Computed values

SevenNet-0 (machine-learned potential) predicts that Fe6Co4PdNi in P4mm (remark: doubtful: it relaxed to a cell whose proportions differ from the given one's by over 8%) has a shear modulus (Hill average) of 42.36 GPa, a Young's modulus (Hill average) of 112.4 GPa, an elastic constant C11 of 162.0 GPa, an elastic constant C12 of 43.65 GPa, an elastic constant C13 of 115.2 GPa and an elastic constant C33 of 172.6 GPa. GGA-PBEsol gives a Ge_In center in CrVO4-type InO4P in Cmcm, No. 63 (site fraction 1/6) a substitution energy of 2.16 eV. GGA-PBEsol gives GeMgP2 in Fdd2, No. 43 a median energy of the optical transitions of 4.089 eV. HSE12s predicts that the (11-20) face of Al3As2InN2 in P3m1, No. 156 (7.3 Å thick layer) has a theoretical band gap of 1.25 eV. r²SCAN predicts that a neutral O interstitial in NaTi2Cl6 in P-31m (27-atom cell, from the pure elements) (remark: doubtful) has a formation energy of -2.80 eV. PET-OMat-S (machine-learned potential) predicts that CHf2N2Zr in Immm, No. 71 has a lowest optical phonon at the zone centre (negative if imaginary) of 131.5 cm⁻¹. r²SCAN gives a Co_Al center in β1-AlCu3 in Fm-3m, No. 225 (site fraction 1/8) (remark: doubtful) a substitution energy of 1.28 eV. MS-B86bl gives the (10-10) face of Ag3AuSe2 in R32, No. 155 (8.4 Å thick layer) a theoretical smallest direct gap of 0.551 eV. In experiments on bulk Ag3AuSe2 (I4132), the band gap is 0.9 eV (powder, diffuse reflectance). GGA-PBEsol predicts that AuBr2ClKRb3 in Pm, No. 6 (remark: doubtful) has an electron effective mass of 0.61 m_e. r²SCAN predicts that MoAl4 in Cm has a lattice constant a of 5.238 Å, a lattice constant b of 17.70 Å, a lattice constant c of 5.195 Å and a β of the conventional cell of 99.65 °. PET-MAD-S 1.6 (machine-learned potential) gives a V_Ti× center in PtSi2Ti2 in P4/mbm, No. 127 (30-atom supercell, elemental reference states) a formation energy of 2.10 eV. GW (G₀W₀@r²SCAN) predicts that MgZn2SSe2 in Cm has a theoretical widest gap near the Fermi level of 3.239 eV and a theoretical gap between filled and empty levels of 3.239 eV. r²SCAN gives a V_Ca× center (14-fold site) in Ca3CuPt3 in Cmcm, No. 63 (42-atom supercell, elemental reference states) a formation energy of 3.09 eV. PET-OMAD-S+D3(BJ) (machine-learned potential) gives CdHg2Se3 in Cmc21, No. 36 a shear modulus (Hill average) of 11.28 GPa, a Young's modulus (Hill average) of 31.70 GPa, a highest zone-centre vibration of the computed cell of 198.6 cm⁻¹, an energy of mixing from CdSe and HgSe in the P63mc structure of 3.961 meV/atom, a Poisson's ratio (Hill average) of 0.405 and a longitudinal speed of sound in a polycrystal of 3.067 km/s. vdW-DF2 gives Ra4TeSH4 in Cmmm a formation energy of -1.08 eV/atom. HSE06 gives a Li_Pt center (next to 3 Pt and 3 Te) in mitrofanovite Pt3Te4 in R-3m, No. 166 (site fraction 1/12) a substitution energy of 1.00 eV. v2-sregTM gives As2GaSe3Y6 in C2/m, No. 12 a density of states within about 0.4 eV of the Fermi level of 0.300 states/eV per atom. LDA gives a V_Ti× center (site 1 of 2) in BiN2SnTi4 in P-6m2, No. 187 (32-atom supercell, elemental reference states) (remark: doubtful: it includes the strain energy of another functional's geometry) a formation energy of 2.41 eV. HSE12 predicts that the (001) surface of In2SnO5 in Cmcm (5.2 Å film) has an ionization potential of 6.67 eV. HSE06 predicts that a V_S× center (site 1 of 4) in ordered Cd0.25Zn0.75S in R3m, No. 160 (32-atom supercell, elemental reference states) (remark: doubtful: it includes the strain energy of another functional's geometry) has a formation energy of 3.86 eV. HSE06 gives the (010) face of HfO8RuW2 in Cmm2, No. 35 (6.9 Å thick layer) a density of states within about 0.2 eV of the Fermi level of 0.312 states/eV per atom. PET-MAD-S 1.6 (machine-learned potential) gives AuPtTi in I4mm, No. 107 a bulk modulus of 158 GPa. r²SCAN gives Li4Ti4Pt4Al3Ga in I4mm a density of 7.927 g/cm³, a mean distance to the nearest neighbour of 2.635 Å, a lattice constant a of 6.482 Å, a lattice constant c of 11.47 Å, a mean distance from Ga to its 10 nearest neighbours of 2.743 Å and a mean distance from Al to its 10 nearest neighbours of 2.735 Å. HSE06 predicts that the (100) face of BiCaRh in Pnma, No. 62 (14.6 Å thick layer) has a density of states within about 0.2 eV of the Fermi level of 0.390 states/eV per atom.